{"formula": "cubic ZnN2O6", "sg": "Pa-3", "case": "germanium substituting for nitrogen, 1 of 8 replaced", "xc": "r2SCAN", "cell parameter a [Å]": 7.594, "average nearest-neighbor distance at the 3-coordinate dopant site [Å]": 1.688, "relative change in mean atomic volume [%]": 4.191}
{"formula": "tetragonal Ga2Rh4FeCr", "sg": "P4/mmm", "case": "palladium substituting for rhodium, 1 of 16 replaced", "xc": "r2SCAN", "cell parameter a [Å]": 4.267, "lattice constant c [Å]": 5.963, "average nearest-neighbor distance at the 8-coordinate dopant site [Å]": 2.624, "relative change in mean atomic volume [%]": 0.498}
{"formula": "rhombohedral P4N3Cl11", "sg": "R3", "case": "carbon substituting for nitrogen, 1 of 6 replaced", "xc": "r2SCAN", "cell parameter a [Å]": 10.85, "lattice constant c [Å]": 14.54, "average nearest-neighbor distance at the 2-coordinate dopant site [Å]": 1.683, "relative change in mean atomic volume [%]": 0.946}
{"formula": "La12AlSn3", "sg": "P4/mmm", "xc": "r2SCAN", "cell parameter a [Å]": 5.033, "lattice constant c [Å]": 20.09}
{"formula": "MAX-phase niobium gallium carbide", "case": "bromine substituting for carbon, 1 of 8 replaced", "xc": "r2SCAN", "cell parameter a [Å]": 3.151, "lattice constant c [Å]": 13.94, "average nearest-neighbor distance at the 6-coordinate dopant site [Å]": 2.518, "relative change in mean atomic volume [%]": 3.685}
{"formula": "orthorhombic PdSc3O", "sg": "Cmcm", "xc": "r2SCAN", "cell parameter a [Å]": 3.336, "b [Å]": 11.58, "lattice constant c [Å]": 8.560, "volumetric mass density [g/cm3]": 5.169, "average distance from each atom to its closest neighbor [Å]": 2.353, "shortest nearest-neighbor distance [Å]": 2.225}
{"formula": "tetragonal Cu2SrB2O6", "sg": "I4/mcm", "experiment": "a = 9.001, c = 6.655 Å (diffraction)", "xc": "r2SCAN", "remark": "not the ground state", "cell parameter a [Å]": 9.016, "lattice constant c [Å]": 6.645}
{"formula": "tetragonal iron distannide (FeSn2)", "sg": "I4/mcm", "case": "niobium substituting for iron, 25% Nb doping", "xc": "r2SCAN", "remark": "not the ground state", "cell parameter a [Å]": 6.721, "lattice constant c [Å]": 5.378, "average nearest-neighbor distance at the 10-coordinate dopant site [Å]": 2.866, "relative change in mean atomic volume [%]": 4.763}
{"formula": "RaZnPF", "sg": "P4/nmm", "xc": "HSE06", "cell parameter a [Å]": 4.216, "lattice constant c [Å]": 9.786}
{"formula": "delafossite CoPdO2", "sg": "R-3m", "case": "carbon substituting for oxygen, 1 of 14 replaced", "xc": "r2SCAN", "cell parameter a [Å]": 2.821, "lattice constant c [Å]": 17.85, "average nearest-neighbor distance at the 4-coordinate dopant site [Å]": 1.880, "relative change in mean atomic volume [%]": 0.183}
{"formula": "tetragonal Ga3CuP2Te2", "sg": "P-4m2", "xc": "HSE06", "cell parameter a [Å]": 4.026, "lattice constant c [Å]": 11.70, "volumetric mass density [g/cm3]": 5.167, "average distance from each atom to its closest neighbor [Å]": 2.457, "average distance between P and its 4 nearest neighbours [Å]": 2.404}
{"formula": "monoclinic indium vanadate", "sg": "C2/m", "case": "gallium substituting for indium (site 2 of 2), 1 of 4 replaced", "xc": "HSE06", "cell parameter a [Å]": 10.09, "b [Å]": 9.370, "lattice constant c [Å]": 6.975, "average nearest-neighbor distance at the 6-coordinate dopant site [Å]": 2.040, "relative change in mean atomic volume [%]": -3.807}